Computed values

We ran r2SCAN meta-GGA on CaGaC3 (space group R-3m) and found that its formation energy is -0.3 eV per atom.

When the (411) surface of Sn3As3P (space group I213) is calculated with r2SCAN meta-GGA (remark: perhaps lowered by a distortion), the specific surface energy is 0.6 J/m².

When K14TlY10Sc5S30 (space group C2/m) is calculated with r2SCAN meta-GGA, the G-modulus is 32 GPa and the elastic modulus (E) is 78 GPa.

We ran r2SCAN+rVV10 on ZnIn2SnP4 (space group I-4) (temperature: 300, grain: 1000) and found that its lattice thermal conductivity κ_L in the c direction at 300 K from the phonon BTE with the r2SCAN functional is 38.63 W/mK.

When Pu2C3-type Th2C3 is calculated with r2SCAN meta-GGA, the volumetric mass density is 10.56 g/cm^3, the energy of cohesion is 7.32 eV per atom and the total density of states (TDOS) at E_F is 0.37 per eV per atom.

We ran r2SCAN+U on CaIrO3-type Ga2O3 (space group Cmcm) (non-spin-polarized) and found that its volume is 9 A^3/atom. In experiments on Ga2O3 (C2/m), the volume is 10.44 Å³/atom (273 K, diffraction).

We ran r2SCAN meta-GGA on TiVMnFe5 (space group P4/mmm) and found that its volumetric mass density is 7.25 g/cm^3, its E_hull (compound itself excluded from the hull) is 88 meV atom⁻¹, its energy of cohesion is 4.55 eV per atom and its total density of states (TDOS) at E_F is 0.72 per eV per atom.

When Ta(AsO3)(TeO3) (space group P21) is calculated with r2SCAN+rVV10, the G-modulus is 31 GPa and the elastic modulus (E) is 74 GPa.

When Ta4WPd3Se (space group P4/nmm) is calculated with DFT-LDA, the spin-fluctuation repulsion parameter μₛ is 0.05.

When an YNiC2(111) slab (space group Amm2) (non-spin-polarized) is calculated with r2SCAN meta-GGA, the specific surface energy is 1.5 J/m².

We ran time-dependent r2SCAN on RuBeP (space group Pnma) and found that its main peak position of the TDDFT energy-loss function is 24.0 eV.

We ran DFT (PBEsol) on a ScTi2Ru3(213) slab (space group P4/mmm) and found that its vacuum work function is 3.8 eV.

We ran r2SCAN meta-GGA on Au4Ga3RhO8 (space group P63/mmc) and found that its G-modulus is 59 GPa and its elastic modulus (E) is 159 GPa.

We ran r2SCAN meta-GGA on the (120) surface of Zn7GaCrSn3ON11 (space group Pmn21) (no spin) and found that its specific surface energy is 1.3 J/m².

When zinc blende AlN is calculated with r2SCAN meta-GGA, the highest piezoelectric coupling k² for thickness-longitudinal vibration is 1.0 %, the largest d_33 over all crystal orientations is 1.5 pC/N, the maximum longitudinal piezoelectric stress coefficient is 0.59 C/m2, the largest thin-film transverse piezoelectric coefficient e31,f is 0.51 C/m2, the maximum longitudinal piezoelectric voltage coefficient is 20.7 mV m/N and the maximum energy harvesting figure of merit e31,f²/ε is 3.7 GPa.

We ran r2SCAN meta-GGA on Ti3VSi4 (space group Pm) and found that its formation energy is -0.7 eV per atom.

We ran r2SCAN meta-GGA on YCoC (space group P42/mmc) and found that its K_0 is 136 GPa.

We ran r2SCAN+rVV10 on a vacancy-ordered double perovskite Cs2TeBr6(110) slab and found that its specific surface energy is 0.2 J/m².

When a Ti5Sb3(0001) slab (space group P63/mcm) is calculated with r2SCAN meta-GGA, the vacuum work function is 3.3 eV.

When Pd2S3 (space group Pmmn) is calculated with r2SCAN+rVV10, the formation energy is -0.3 eV per atom.

We ran r2SCAN meta-GGA on CaBeGe (space group P63/mmc) and found that its net magnetization is 0.0 μB/atom.

We ran r2SCAN meta-GGA on SiB4O8 (space group C2) and found that its volume is 9 A^3/atom.

We ran r2SCAN, from the optical spectrum on Ba2GaBi2P2 (space group Cccm) and found that its intraband plasma energy ħω_p is 4.70 eV.

We ran r2SCAN meta-GGA on a TlBa2NbO6(11-23) slab (space group R-3m) (remark: perhaps lowered by a distortion) and found that its specific surface energy is 0.8 J/m².